First-principles data

## Hf2GeSiO8 (space group I-4m2)
HSE06@PBE results
calculated band gap: 6.82 eV

## MoTe₂, isolated sheet
HSE06 results
remark: doubtful: the step to a band edge, which was taken from another method's bands, may not hold here
calculated band gap: 1.74 eV

## H₂P₂ZrO₆ (space group P3̄m1, No. 164)
GLLB-SC results
calculated band gap: 7.72 eV

## lacunar spinel V₄GaS₈(001) slab (space group F4̄3m, No. 216), slab thickness = 9.8 Å
PBEsol results
calculated band gap: 0.00 eV
observed: bulk V4GaS8 (F-43m): band gap 0.2 eV (single crystal, 300 K, extrapolation of the optical conductivity edge)

## Fe₂PtPd(110) slab (space group Pmmm, No. 47), slab thickness = 6.5 Å
PBE results
calculated band gap: 0.00 eV

## Al₄PAs₂Sb, (112̄0)-oriented slab, ca. 8 Å thick, in the ordered crystal's own setting, outermost Sb sites occupied by N
PBE0@PBE results
calculated band gap: 2.57 eV

## HfZrO₄(100) slab (space group Cmmm, No. 65), slab thickness = 13.7 Å
PBEsol results
calculated band gap: 3.68 eV

## SbPbAsO₆(112̄0) slab (space group P312, No. 149), slab thickness = 10.4 Å
PBE results
calculated band gap: 2.43 eV

## BN (space group P6̄m2, No. 187)
non-SCC DFTB+LJ (tight binding) results
calculated band gap: 3.95 eV
observed: optical gap 6.04 eV (deep-UV cryogenic micro-photoluminescence of the exciton)

## A15 Nb₃Pb
MS2 results
calculated band gap: 0.00 eV
observed: band gap 0 eV (A15, a metal, no gap)

## MgCd₂C₃N₆(010) slab (space group C2/m, No. 12), slab thickness = 15.5 Å
HSE06@PBE results
calculated band gap: 3.36 eV

## Sn₃SSe₅ (space group P31m, No. 157), isolated sheet, 1-layer-thick film
PBE0@PBE results
calculated band gap: 2.35 eV
observed: bulk Sn3SSe5 (alloy, P-3m1): optical gap 1.41 eV (300 K, piezoreflectance)